Computed values

At the PET-OMat-S (machine-learned potential) level, In3AlGa2P6 (P31m) shows a lowest optical phonon at the zone centre (negative if imaginary) of 64.18 cm⁻¹.
According to PET-OMat-S (machine-learned potential), Pt6PbSi2 (P-6) (remark: without LO-TO splitting) has a top optical phonon of 356 cm⁻¹.
According to PBEsol, TiAl₃ intermetallic (P4/mmm) (remark: without LO-TO splitting) has a top optical phonon of 290 cm⁻¹.
At the PBE+D3(BJ) level, Pt3 S1 Se7 Ti1 (P3m1) (under biaxial strain of +1.2% in the (112̄0) plane) shows a volume of 20.5 Å³ per atom.
According to PBE, B2 LaMg (Pm-3m) has a density of states within about 0.2 eV of the Fermi level of 1.074 states/eV per atom and a mean Fermi velocity of 3.462 10⁵ m/s.
According to PET-OMAD-S (machine-learned potential), Pd (-0.5% strain applied along the [111] axis) has a volume of 14.5 Å³ per atom. Experiment gives unstrained Pd (Fm-3m) a volume of 14.71 Å³/atom (diffraction).
At the PBEsol level, cubic CsPbCl₃ (Pm3̄m) shows an energy of formation of -1.55 eV per atom.
According to PBEsol, tungsten silicide (WSi₂) (P4/mmm) has a volume of 15.7 Å³ per atom. Experiment gives WSi2 (I4/mmm) a volume of 13.48 Å³/atom (diffraction).
According to PBE, dysprosium iron aluminum sulfide (Dy₃FeAlS₇) (P6₃) has a volume of 20.0 Å³ per atom.
At the PBE level, SnGe (Pmma) shows a volume of 30.0 Å³ per atom.
At the PBE+D3(BJ) level, As2 B4 N1 P1 (Pmm2) shows a lattice constant a of 3.126 Å, a lattice constant b of 6.914 Å, a lattice constant c of 5.461 Å, a density of 3.350 g/cm³ and a mean distance to the nearest neighbour of 1.727 Å.
According to MACE-MPA-0+D3(BJ) (machine-learned potential), niobium phosphide (NbP) (I4₁md) has a shear modulus (Hill average) of 122.2 GPa, a Young's modulus (Hill average) of 316.7 GPa, an elastic constant C11 of 443.2 GPa, an elastic constant C12 of 199.5 GPa, an elastic constant C13 of 178.4 GPa and an elastic constant C33 of 350.9 GPa. In experiments on NbP (I41md), the C11 is 350 GPa (tetragonal non-centrosymmetric, single crystal, 77 K, ultrasound pulse-echo) and the C33 is 280 GPa (tetragonal, 1.8 K, ultrasound pulse-echo with density).
According to PBE+D3(BJ), lithium gallium chloride (LiGaCl₄) (C2/m) (+3% strain applied along the [010] axis) has a calculated smallest direct gap of 3.156 eV.
According to rVV10, Ge1 Si2 Sn1 (P3m1) (under biaxial strain of -3% in the (0001) plane) has a density of states within about 0.2 eV of the Fermi level of 0.310 states/eV per atom, an energy relative to the unstrained cell of 15.93 meV/atom and a mean in-plane stress, positive in tension of -3.260 GPa.
According to PW91, potassium silver oxide (KAgO) (F4̄3m) (remark: without LO-TO splitting) has a top optical phonon of 229 cm⁻¹.
According to PET-OMat-S (machine-learned potential), NiCu₃Al₄ intermetallic (P4/mmm) (under biaxial strain of +1.5% in the (110) plane) has a volume of 13.1 Å³ per atom.
According to HSE06, Se (P3₁21) has a calculated band gap of 0.99 eV. Measurements on it find a band gap of 1.84 eV (gray, helical chains).
According to PBEsol, calcium gallium arsenide (Ca₅Ga₂As₆) (Pbam) (+2.4% equibiaxial strain in (100), other strain components zero) has an energy relative to the unstrained cell of 10.68 meV/atom and a mean in-plane stress, positive in tension of 2.980 GPa.
According to r2SCAN+D3(BJ), Mo3 S6 Se2 W1 (Cm) (at a pressure of 2 GPa) has a calculated band gap of 0.79 eV.
At the MACE-MPA-0 (machine-learned potential) level, cadmium manganese telluride (CdMnTe₂) (Cm) shows an energy of formation of -0.32 eV per atom.
According to PET-OMat-S (machine-learned potential), RuCoNi₃Al₅ intermetallic (Amm2) (+1.5% strain applied along the [010] axis) has an energy relative to the unstrained cell of 1.750 meV/atom and a uniaxial stress, positive in tension of 3.042 GPa.
According to r²SCAN, niobium cobalt nickel silicide (Nb₃Co₂NiSi₃) (P3m1) (remark: doubtful: it includes the strain energy of another functional's geometry) has an energy of formation of -0.30 eV per atom.
At the SevenNet-0 (machine-learned potential) level, Sc2GaAlO6 (Cm) (remark: without LO-TO splitting) shows a top optical phonon of 733 cm⁻¹.
According to MACE-MPA-0 (machine-learned potential), bismuth lead tin oxide (Bi₂PbSnO₆) (R3̄) has an elastic constant C44 of 30.72 GPa, a Poisson's ratio (Hill average) of 0.307, a longitudinal speed of sound in a polycrystal of 3.653 km/s, a transverse speed of sound in a polycrystal of 1.927 km/s and an elastic Debye temperature of 249.1 K.